With GW (G0W0 from PBE), we obtain for Li<sub>3</sub>Sb (space group Fm-3m, No. 225) a computed E<sub>g</sub>^dir of 3.220 eV. Experiment gives Li3Sb (Fm-3m) a smallest direct gap of 3.1 eV (film, optical). With r²SCAN, we obtain for Al<sub>2</sub>BAs<sub>3</sub> (space group I-4m2, No. 119) a volume per atom of 19.7 Å³ per atom.